| Compound | Space group | Functional | Mean atomic volume at T = 300 K (r²SCAN, lattice vibrations included) [A^3/atom] | measured |
|---|---|---|---|---|
| HfZrCu2 | P1 | r2SCAN, at 300 K with vibrations | 17.15 | - |
| C2 Th1 | I4/mmm, tetragonal | r2SCAN, at 300 K with vibrations | 15.56 | C2 Th1 (C2/c): volume = 14.69 Å³/atom (diffraction) |